With B3LYP, we obtain for sulvanite Cu₃VS₄ (#215) (remark: doubtful: the run may have ended in a false, metastable or unconverged electronic or spin state) a theoretical band gap of 2.6 eV. Measurements on Cu3VS4 (P-43m) find a band gap of 1.3 eV (infrared absorption edge).

Calculations on the (0001) facet of Pt₂Bi₃Sb (#148) (slab thickness = 11.9 Å) with DFT (r2SCAN) (remark: doubtful: it includes the strain energy of another functional's geometry) yield a surface energy of 1.0 J/m².